DFT results

When the lithium aluminum sulfide LiAlS$_{2}$ (R$\bar{3}$m, no. 166) is calculated with HSE, the calculated E$_{gap}$ is 3.49 eV.
We ran r²SCAN+U on the iron oxide Fe$_{2}$O$_{3}$ (R$\bar{3}$m, no. 166) and found that its V/N is 10.9 A^3/atom. Measurements on Fe2O3 (R-3c) find a volume of 10.06 Å³/atom (diffraction).
We ran r²SCAN+rVV10 on the manganese telluride MnTe (P2$_{1}$/m, no. 11) and found that its mass density is 5.17 g/cc, its decomposition energy (negative if stable) is 43 meV/atom and its cohesive energy is 3.51 eV per atom. Experiment gives MnTe (P63/mmc) a cohesive energy of 585 kJ/mol (heats of formation). Experiment gives MnTe (hexagonal, P63/mmc) a density of 6 g/cm³ (298 K).
When intermetallic Sc$_{2}$Mn$_{2}$Co$_{3}$Ni (P$\bar{4}$m2, no. 115) is calculated with r²SCAN, the calculated E$_{gap}$ is 0.00 eV.
We ran r²SCAN+U on LiMn$_{2}$AsO$_{6}$ (P1, no. 1) (element: Li) and found that its avg. E$_{bind}$ of Li in the lattice is 3.51 eV per atom, its average voltage for complete lithium deintercalation is 3.51 V, its relative volume increase over the lattice with all lithium extracted is 14.6 %, its energy above the convex hull of competing phases for the host emptied of all lithium is 29 meV/atom and its energy above hull after full Li removal is 29 meV/atom.
We ran HSE on the lithium calcium yttrium fluoride LiCaYF$_{6}$ (I4$_{1}$/a, no. 88) and found that its calculated E$_{gap}$ is 9.80 eV.
When B1 LaTe is calculated with isotropic Eliashberg theory in PBEsol, the isotropic Eliashberg T$_{c}$ is 0.2 K. When it is measured, the superconducting temperature is 1.48 K (NaCl type).
When Ag2WO4 (Fddd) is calculated with r²SCAN+rVV10, the magnetic moment is 0.00 μ_B/atom.